Calculated properties

Calculations on Pt4Te3SSe4 in No. 8 with rVV10 yield a bulk modulus of 52 GPa.
With PET-MAD-S 1.6 (machine-learned potential), we obtain for ordered Sr3As0.5P1.5 in No. 8 (remark: doubtful: it relaxed to a cell whose proportions differ from the given one's by over 8%) a volume of 32 Å³ per atom.
With PBEsol, we obtain for Y2Si3 in No. 44 a formation energy of -0.7 eV per atom.
With r2SCAN, we obtain for ordered AlP0.5Sb0.5 in No. 160 a volume of 25 Å³ per atom.
Calculations on Ta2Nb2VN5 in P3m1 with MS-PBEl yield a density of states within about 0.2 eV of the Fermi level of 0.077 states/eV per atom.
With HSE06, we obtain for Cd3In2GaP3Se3 in No. 8 ((010) plane strained biaxially by -0.8%) a computed smallest direct gap of 1.432 eV, an energy relative to the unstrained cell of 1.227 meV/atom and a mean in-plane stress, positive in tension of -0.943 GPa.
With HSE06, we obtain for chalcostibite CuSbS2 in No. 62 a computed smallest direct gap of 1.604 eV. Experiment gives it a smallest direct gap of 1.45 eV (powder, diffuse reflectance).
With MACE-MPA-0 (machine-learned potential), we obtain for LaScInN3 in No. 10 a volume of 14 Å³ per atom.
Calculations on ordered SnSe0.6Te0.4 in No. 71 (using the Pb5Se3Te2 cell parameters) with r2SCAN yield a mean distance to the nearest neighbour of 3.114 Å and a mean distance from the Sn site to its 6 nearest neighbours of 3.165 Å.
Calculations on Mg2Y in No. 227 with HSE06 (remark: without LO-TO splitting) yield a highest zone-center phonon of 334 cm⁻¹.
With B1WC, we obtain for ordered K2S0.5Se0.5 in No. 123 a computed band gap of 3.2 eV.
With HSEsol, we obtain for Mo3Bi in No. 223 a computed band gap of 0.0 eV.